Simulation summary

When Nb3Mn2Pd (P4/mmm) is calculated with SevenNet-0 (machine-learned potential), the cell volume per atom is 15.4 Å^3/atom.
We ran PBEsol on gallium arsenate (No. 20) and found that its cell volume per atom is 15.0 Å^3/atom. Experiment gives GaAsO4 (P3121) a volume of 13.63 Å³/atom (293 K, diffraction).
When Hf3Se2Te4 (No. 164) is calculated with rVV10, the cell volume per atom is 29.4 Å^3/atom.
When SnBi2Se2Te2 (No. 160) is calculated with rVV10, the cell volume per atom is 32.6 Å^3/atom.
When MoRu (No. 221) is calculated with LDA, the cell volume per atom is 14.2 Å^3/atom.
When AgInTe2O8 (No. 12) is calculated with HSE06, the cell volume per atom is 17.4 Å^3/atom.
When Sn2ZnN (No. 194) is calculated with CHGNet 0.3.0 (machine-learned potential), the cell volume per atom is 18.4 Å^3/atom.
We ran rVV10 on HfTaSeTe3 (No. 1) and found that its cell volume per atom is 28.4 Å^3/atom.
We ran LDA on Cd3In (No. 221) and found that its cell volume per atom is 20.8 Å^3/atom.
We ran TM on MgZrPtAg (No. 216) and found that its cell volume per atom is 17.7 Å^3/atom.
When BaSr4N2S2 (No. 12) is calculated with r²SCAN+D3(BJ), the cell volume per atom is 25.7 Å^3/atom.
When SrHfV2O8 (No. 12) is calculated with HSE06, the cell volume per atom is 15.5 Å^3/atom.
When Sr2CuInO3S (No. 129) (+1.6% equibiaxial strain in (001)) is calculated with SevenNet-0 (machine-learned potential), the cell volume per atom is 17.0 Å^3/atom.
When Ti2TaGe3 (No. 10) is calculated with MACE-MPA-0 (machine-learned potential), the cell volume per atom is 16.2 Å^3/atom.
When La2AlSn (No. 38) is calculated with PBEsol, the cell volume per atom is 29.7 Å^3/atom.
When Ge3O4 (No. 14) (+0.75% axial strain in the [001] direction) is calculated with rVV10, the cell volume per atom is 13.7 Å^3/atom.
When CaPb4S5 (No. 71) is calculated with HSE06, the cell volume per atom is 26.0 Å^3/atom.
When Ni2Al (No. 227) is calculated with HSE06, the cell volume per atom is 11.8 Å^3/atom.
When Ba2ZrGeO6 (P4/mmm) is calculated with PBEsol, the cell volume per atom is 13.3 Å^3/atom.
We ran r2SCAN on Mg5ZnS3Se3 (No. 146) and found that its cell volume per atom is 23.9 Å^3/atom.
We ran WC on BaCaMg (No. 107) (-1% equibiaxial strain in (110)) (remark: doubtful: it relaxed to a cell whose proportions differ from the given one's by over 8%) and found that its cell volume per atom is 37.6 Å^3/atom.
When CdGaAsO (No. 160) is calculated with r2SCAN, the cell volume per atom is 19.5 Å^3/atom.
When Hf6Al3CN2 (No. 12) is calculated with PET-OMat-S (machine-learned potential), the cell volume per atom is 16.1 Å^3/atom.
We ran PBEsol on CaMg2Ga2N4 (No. 8) and found that its cell volume per atom is 12.5 Å^3/atom.